DFT results

PBEsol gives Ir<sub>3</sub>LaB<sub>2</sub> in P6/mmm a density of states within about 0.2 eV of the Fermi energy of 0.387 states/eV per atom, an intraband plasma energy for polarisation parallel to the basal plane of 3.486 eV, a direction-averaged ρλ of 16.49 10⁻¹⁶ Ω m², a (ρλ)_ab of 22.47 10⁻¹⁶ Ω m² and a ρ<sub>0λ</sub> along c of 10.76 10⁻¹⁶ Ω m². GLLB-SC predicts that rock-salt CaS in Fm-3m (-0.75% biaxial strain in the (001) plane) (remark: doubtful) has an electron band mass of 0.43 m0. When LaHg2 (P6/mmm) is measured, the volume is 25.83 Å³/atom (diffraction). PBEsol predicts that LaHg2 in P6/mmm has a cell volume per atom of 25.3 A^3/atom. PBEsol predicts that ZrHfCN in P4/mmm has an a of 3.243 angstrom, a c of 4.581 angstrom, a theoretical density of 10.19 g/cm³ and a mean NN distance of 2.290 angstrom. HSE06@PBE predicts that Al3P2Sb in Imm2 (on the lattice of Al3P2As) has a theoretical E<sub>gap</sub> of 1.05 eV. When Li2Se (Fm-3m) at ambient pressure is measured, the volume is 18.05 Å³/atom (diffraction). PW91 gives antifluorite Li<sub>2</sub>Se (1.5 GPa) a cell volume per atom of 17.4 A^3/atom. PBEsol predicts that delafossite AlCuO<sub>2</sub> in R-3m (+1% (0001) biaxial strain) (remark: doubtful) has a mean biaxial stress (tension positive) of 3.575 GPa. PBEsol gives GaBAs<sub>2</sub> in P-4m2 a Debye characteristic temperature from elastic data of 446.0 K.